Crystal; Symmetry; System; Theory; Remark; Result; observed
Ag2SeTe2; C2/m; (100) slab, 6.9 Å thick film; vdW-DF2; -; work function 4.68 eV; -
InGaAl3As5; Cm; neutral As vacancy (site 4 of 5), 30-atom cell, from the pure elements; DFT-r2SCAN; -; formation energy 4.00 eV; -
FeO2Pt; R-3m; -; r²SCAN+rVV10; -; magnetic moment 1.19 μB per atom; -
TiCuAl; P-6m2; (11-20) surface, 4.2 Å film; r²SCAN+rVV10; -; surface energy 2.08 J/m²; -
delafossite AgGaO2; R-3m; Hg-for-Ag substitution, 14.3% Hg-doped; DFT-PBEsol; -; "theoretical widest gap near the Fermi level 0.223 eV; theoretical gap between filled and empty levels 0.000 eV"; undoped AgGaO2 (3-layer polytype, R-3m): band gap = 2.5 eV (powder, diffuse reflectance)
BiGa2Sb; P-4m2; neutral Ga antisite on the Sb site, 32-atom supercell, elemental reference states; DFT-HSE06; doubtful: it includes the strain energy of another functional's geometry; formation energy 1.45 eV; -
Ba2GaSnAs; P21/m; (010) surface, 9.2 Å film; HSE12; -; theoretical smallest direct gap 0.474 eV; -
Co4CuSc5; P4/mmm; -; DFT-HSE06; -; density of states within about 0.2 eV of the Fermi level 0.266 states/eV per atom; -
YScCu; P31m; neutral Sc vacancy, 27-atom cell, from the pure elements; DFT-HSE06; doubtful: it includes the strain energy of another functional's geometry; formation energy 1.67 eV; -
CoRu3Si5W; P4mm; -; PET-OMat-S (machine-learned potential); -; lowest optical phonon at the zone centre (negative if imaginary) 58.79 cm⁻¹; -
S3SeTaW; Cm; atomically thin sheet, 2 ML; r²SCAN+SOC; doubtful; work function 5.96 eV; -
Ba3MoO6; C2/m; (010) slab, 12.1 Å thick film; DFT-PBEsol; doubtful: the cells may differ in a second way, such as a distortion that only some of them made, so their differences needn't come from the stated change; surface energy 0.56 J/m²; -
Cs2VF4; I4/mmm; (100) surface, 4.2 Å film; r²SCAN+D3(BJ)-ATM; not the ground state; ionization energy 1.48 eV; -
cubic perovskite BaMoO3; Pm-3m; Na-for-Ba substitution, 12.5% Na-doped; r²SCAN+SOC; -; density of states within about 0.4 eV of the Fermi level 0.361 states/eV per atom; -
Al6CoGe2; P-62m; (10-10) slab, 17.2 Å thick film; DFT-PBEsol; -; surface energy 0.91 J/m²; -
Ag2F5Zn; Cmcm; (110) slab, 8.0 Å thick film; DFT-HSE06; -; ionization energy 7.49 eV; -
IrScY; Pnma; (001) slab, 4.3 Å thick film; vdW-DF-C09; -; density of states within about 0.2 eV of the Fermi level 0.720 states/eV per atom; -
Hf2NiCu3Ga2; P3m1; -; DFT-PBEsol; -; formation energy -0.40 eV per atom; -
Ni3PtSi5; P3m1; neutral Ni vacancy (next to 1 Pt and 7 Si), 36 atoms/cell; r²SCAN-L; -; density of states within about 0.4 eV of the Fermi level 0.315 states/eV per atom; -
CaLaIr; Pnma; neutral La vacancy, 24-atom cell, from the pure elements; PET-OMat-S (machine-learned potential); -; formation energy 2.11 eV; -
cubic S2Ti; Fd-3m; P-for-Ti substitution, site fraction 1/16; r²SCAN+D3(BJ); -; substitution energy 4.43 eV; -
Al6Ti7; R-3m; neutral Ti vacancy (15-fold site), supercell of 52 atoms, under aluminum-rich conditions; DFT-PBEsol; -; formation energy 3.07 eV; -
Cd2S3Zn; P6_3mc; (10-10) slab, 10.4 Å thick film; DFT (LDA); -; electron affinity 4.67 eV; -
Cl2F2La2Se; R-3m; atomically thin sheet, 1-layer-thick film; DFT (LDA); -; electron effective mass 0.78 electron masses; -